Simulation summary

| Formula | Space group | experimental value | Theory | Result |
|---|---|---|---|---|
| Sc2PdB3C3Bi | P-6 | - | HSE | calculated smallest direct band-gap energy Eg,dir 0.25 eV |
| SnGa2ZnP4 | I-42m | - | HSE | calculated smallest direct band-gap energy Eg,dir 2.13 eV; calculated band-gap energy (incl. SOC) 2.01 eV |
| rock-salt calcium telluride | Fm-3m | optical gap = 4.1 eV, density = 4.33 g/cm³ (B1) | r²SCANh | calculated smallest direct band-gap energy Eg,dir 3.64 eV; calculated band-gap energy (incl. SOC) 2.19 eV; theoretical density 4.28 g/cc; formation energy with respect to competing phases -1026 meV/atom |
| IrScSe3 | Pnma | - | HSE | calculated smallest direct band-gap energy Eg,dir 1.19 eV |
| Li2GaAlSi2 | P-4m2 | - | r²SCAN | calculated smallest direct band-gap energy Eg,dir 0.49 eV |
| Ba11AlAs9 | Iba2 | - | HSE | calculated smallest direct band-gap energy Eg,dir 1.59 eV |
| Be3MgNOF9 | P3c1 | - | HSE | calculated smallest direct band-gap energy Eg,dir 4.91 eV |
| Ir2CdSe4 | Fd-3m | - | r²SCAN | calculated smallest direct band-gap energy Eg,dir 1.01 eV |
| GaKSb4 | Pnma | - | HSE | calculated smallest direct band-gap energy Eg,dir 0.83 eV; theoretical density 4.93 g/cc; formation energy with respect to competing phases -39 meV/atom |
| calcium orthovanadate (Ca3V2O8) | P2_1/c | Ca3V2O8 (II, trigonal, R3c): density = 3.172 g/cm³; Ca3V2O8 (R3c): band gap = 3.55 eV (powder, UV-vis diffuse reflectance) | HSE | calculated smallest direct band-gap energy Eg,dir 5.63 eV; theoretical density 2.55 g/cc |
| MoO3 | R3m | MoO3 (orthorhombic alpha-MoO3, Pnma): smallest direct gap = 3.2 eV (nanostructure, diffuse reflectance spectroscopy), band gap = 3.2 eV | HSE | calculated smallest direct band-gap energy Eg,dir 4.50 eV; calculated band-gap energy (incl. SOC) 3.28 eV |
| RhNaS2 | R-3m | - | r²SCAN | calculated smallest direct band-gap energy Eg,dir 1.31 eV |
| VBO4 | I-4 | - | GGA-PBEsol | calculated smallest direct band-gap energy Eg,dir 2.99 eV |
| MgSb2Se4 | Pnma | - | HSE | calculated smallest direct band-gap energy Eg,dir 1.45 eV; calculated band-gap energy (incl. SOC) 1.39 eV |
| bismuth oxide (Bi2O3) | Fd-3m | Bi2O3 (β, tetragonal, P-421c): band gap = 2.58 eV | r²SCAN+rVV10 | calculated smallest direct band-gap energy Eg,dir 3.03 eV |
| Ba16GeO17 | P2_1/m | - | HSE | calculated smallest direct band-gap energy Eg,dir 1.63 eV; calculated band-gap energy (incl. SOC) 1.63 eV |
| AlBiSrBaO6 | F-43m | - | HSE | calculated smallest direct band-gap energy Eg,dir 1.51 eV |
| Ag2CaGeTe4 | I-42m | - | HSE | calculated smallest direct band-gap energy Eg,dir 1.46 eV; theoretical density 5.11 g/cc; formation energy with respect to competing phases 54 meV/atom |
| Al2Mo3O12 | Ia-3d | - | HSE | calculated smallest direct band-gap energy Eg,dir 5.22 eV; calculated band-gap energy (incl. SOC) 5.15 eV |
| GaScO3 | R3c | - | HSE | calculated smallest direct band-gap energy Eg,dir 5.75 eV |
| WScB4 | Pbam | - | HSE | calculated smallest direct band-gap energy Eg,dir 0.57 eV |
| KNaNi2O4 | C2/m | - | HSE | calculated smallest direct band-gap energy Eg,dir 2.73 eV; theoretical density 4.71 g/cc; formation energy with respect to competing phases 53 meV/atom |
| NiLaSrH5 | P2_1/c | - | r²SCAN | calculated smallest direct band-gap energy Eg,dir 0.55 eV |
| tetraphosphorus triselenide (P4Se3) | Pnma | - | HSE | calculated smallest direct band-gap energy Eg,dir 2.81 eV |
| Cd3Cu3Ag3Sb4S12 | R3 | - | HSE | calculated smallest direct band-gap energy Eg,dir 1.58 eV; calculated band-gap energy (incl. SOC) 1.56 eV |
| Ti2TeO6 | Pbcn | - | HSE | calculated smallest direct band-gap energy Eg,dir 3.62 eV; calculated band-gap energy (incl. SOC) 3.54 eV; theoretical density 5.03 g/cc; formation energy with respect to competing phases 79 meV/atom |
| Pb3Ca2O8 | C2/m | - | HSE | calculated smallest direct band-gap energy Eg,dir 2.42 eV |
| Sr(BrO3)2 | P21 | - | HSE | calculated smallest direct band-gap energy Eg,dir 5.32 eV |
| Pd3P4S2 | Pbca | - | HSE06+D3 | calculated smallest direct band-gap energy Eg,dir 1.63 eV; theoretical density 5.56 g/cc; formation energy with respect to competing phases 11 meV/atom |
| tin monosulfide (SnS) | Ama2 | SnS (alpha-SnS, orthorhombic Pnma): smallest direct gap = 1.3 eV (single crystal, 300 K, spectroscopic ellipsometry) | HSE | calculated smallest direct band-gap energy Eg,dir 1.35 eV |
| Al4HfC4 | P-3m1 | - | HSE | calculated smallest direct band-gap energy Eg,dir 1.35 eV |
| Y2CS | P63/mmc | - | HSE | calculated smallest direct band-gap energy Eg,dir 0.98 eV; theoretical density 4.82 g/cc |